Co3Zn2B2 (Cmmm) | HISS (remark: doubtful: the cell isn't fully relaxed) | mean atomic volume: 10.2 Å³/atom
rhombohedral Sb | PET-OMat-S+D3(BJ) (machine-learned potential) | mean atomic volume: 30.2 Å³/atom; vs observed: volume = 30.21 Å³/atom (299 K, diffraction)
Pb6MoW3O18 (R3) | r2SCAN | mean atomic volume: 15.4 Å³/atom
MgS2 (R-3m) | WC | mean atomic volume: 20.3 Å³/atom
Sr6AgIn (I4/mmm), uniaxial strain ∥ [110]: -1.5% | PBEsol | mean atomic volume: 40.8 Å³/atom
Tl2O (R-3m), uniaxial strain ∥ [11-20]: +1.5% | LDA | mean atomic volume: 21.6 Å³/atom; vs observed: unstrained Tl2O (R-3m): volume = 22.51 Å³/atom (diffraction)
W6PtRh (P4/mmm), uniaxial strain ∥ [001]: +2% | PBEsol | mean atomic volume: 15.4 Å³/atom
Ru4CoIr7 (C2) | HSE06 | mean atomic volume: 13.4 Å³/atom
LiLa2AgO2Te2 (P-4m2) | r2SCAN | mean atomic volume: 22.0 Å³/atom
WIn2OF5 (I4mm), at p = 12 GPa | SevenNet-l3i5 (machine-learned potential) | mean atomic volume: 13.6 Å³/atom
CaFeCl5 (C2/c) | PBEsol (remark: not the ground state) | mean atomic volume: 25.0 Å³/atom
Sr2Cr2O5 (Pmmm), ferromagnetic order | PBEsol | mean atomic volume: 12.2 Å³/atom